[DFT-PBEsol] cubic ScPdNi4 [F-43m, cubic] (remark: without LO-TO splitting): ω_max(Γ) = 379 1/cm
[DFT-PBEsol] monoclinic Ca2AuGa3 [Cm, monoclinic], uniaxially strained by -1.6% along [001] (remark: without LO-TO splitting): ω_max(Γ) = 220 1/cm
[DFT-r2SCAN] monoclinic In2Al2N3As [Cm, monoclinic], at the lattice parameters of In2Al2N3P (remark: without LO-TO splitting): ω_max(Γ) = 695 1/cm
[rVV10] hexagonal PbHgSeTe [P-6m2, hexagonal], at the lattice parameters of SnHgSeTe (remark: without LO-TO splitting): ω_max(Γ) = 152 1/cm
[DFT-HSE06] monoclinic SrGa4O7 [C2/c, monoclinic], uniaxially strained by -0.8% along [001] (remark: without LO-TO splitting): ω_max(Γ) = 834 1/cm
[DFT-r2SCAN] tetragonal CdIn2SnN4 [I-42m, tetragonal] (remark: without LO-TO splitting): ω_max(Γ) = 635 1/cm
[rigid-ion Morse (force field)] alpha-quartz SiO2 [P3_221, trigonal], +4.5% [1-100]/[0001] shear strain (remark: without LO-TO splitting): ω_max(Γ) = 1066 1/cm [measured: unstrained SiO2 (P3221): highest zone-centre phonon = 1157 cm⁻¹ (1.5 K, infrared reflectivity fit)]
[DFT-r2SCAN] C15 NbCo2 [Fd-3m], +2% biaxial strain in the (001) plane (remark: without LO-TO splitting): ω_max(Γ) = 343 1/cm
[SevenNet-l3i5 (machine-learned potential)] hexagonal Pd2Ge [P-62m, hexagonal], (0001) biaxial strain, ε = +2% (remark: without LO-TO splitting): ω_max(Γ) = 204 1/cm
[SevenNet-l3i5+D3(BJ) (machine-learned potential)] monoclinic CsAgO2 [C2/c, monoclinic] (remark: without LO-TO splitting): ω_max(Γ) = 571 1/cm
[PET-MAD-S 1.6 (machine-learned potential)] AgCu2I4 [P-42m], -2.4% biaxial strain in the (001) plane (remark: without LO-TO splitting): ω_max(Γ) = 171 1/cm
[DFT-r2SCAN] tetragonal Ra2AuInO4 [P4/mmm, tetragonal], (110) biaxial strain, ε = -0.75% (remark: without LO-TO splitting): ω_max(Γ) = 654 1/cm
[DFT-r2SCAN] hexagonal Ca2Cu2SiGe [P-6m2, hexagonal] (remark: without LO-TO splitting): ω_max(Γ) = 311 1/cm
[DFT-PBEsol] wolframite-type GaTaO4 [P2/c], +0.5% uniaxial strain along [100] (remark: without LO-TO splitting): ω_max(Γ) = 818 1/cm
[DFT-PBEsol] rhombohedral Y2N [R-3m, rhombohedral] (remark: without LO-TO splitting): ω_max(Γ) = 395 1/cm
[PET-OMat-S (machine-learned potential)] orthorhombic ZrZn5 [Cmmm, orthorhombic] (remark: without LO-TO splitting): ω_max(Γ) = 218 1/cm
[DFT-PBEsol] YCo3B2 [P6/mmm], at 5 GPa (remark: without LO-TO splitting): ω_max(Γ) = 644 1/cm
[DFT-r2SCAN] VPt2 [Cmcm] (remark: without LO-TO splitting): ω_max(Γ) = 216 1/cm
[DFT-r2SCAN] tetragonal K2MnCl5Br [I4mm, tetragonal] (remark: without LO-TO splitting): ω_max(Γ) = 349 1/cm
[SevenNet-l3i5 (machine-learned potential)] orthorhombic Cu2MgGeS2Te2 [Fmm2, orthorhombic] (remark: without LO-TO splitting): ω_max(Γ) = 310 1/cm
[PET-OMat-S (machine-learned potential)] orthorhombic Mo4RhPt3 [Amm2, orthorhombic] (remark: without LO-TO splitting): ω_max(Γ) = 236 1/cm
[SevenNet-0 (machine-learned potential)] orthorhombic Ti2NbRhAl4 [Pmmm, orthorhombic] (remark: without LO-TO splitting): ω_max(Γ) = 295 1/cm
[DFT-r2SCAN] trigonal HfTi3Si2C6 [P3m1, trigonal], (0001) biaxial strain, ε = +0.75% (remark: without LO-TO splitting): ω_max(Γ) = 810 1/cm
[DFT (LDA)] trigonal LaAgCdSb2 [P3m1, trigonal] (remark: without LO-TO splitting): ω_max(Γ) = 158 1/cm
[DFT-PBEsol] tetragonal Ti2Sn [I4/mmm, tetragonal], +2.4% [001]/[100] shear strain (remark: without LO-TO splitting): ω_max(Γ) = 268 1/cm
[DFT-HSE06] tetragonal Y3Ru2Au [P4/mmm, tetragonal], uniaxially strained by +3% along [100] (remark: without LO-TO splitting): ω_max(Γ) = 216 1/cm
[DFT-PBEsol] tetragonal TiRu2Pt2Al3 [P4mm, tetragonal] (remark: without LO-TO splitting): ω_max(Γ) = 421 1/cm
[DFT-r2SCAN] monoclinic Ba2CaMgZn2Se6 [C2/m, monoclinic] (remark: without LO-TO splitting): ω_max(Γ) = 254 1/cm
[DFT-HSE06] hexagonal ZrTe [P-6m2, hexagonal], uniaxially strained by +0.75% along [11-20] (remark: without LO-TO splitting): ω_max(Γ) = 212 1/cm
[SevenNet-0 (machine-learned potential)] CaZnO2 [I41/amd] (remark: without LO-TO splitting): ω_max(Γ) = 475 1/cm
[DFT-PBEsol] trigonal In3AlAs2Bi2 [P3m1, trigonal], at the lattice parameters of In3AlAs2Sb2 (remark: without LO-TO splitting): ω_max(Γ) = 330 1/cm
[r2SCAN+D4] CuPS3 [P42/mnm], +1.2% uniaxial strain along [001] (remark: without LO-TO splitting): ω_max(Γ) = 571 1/cm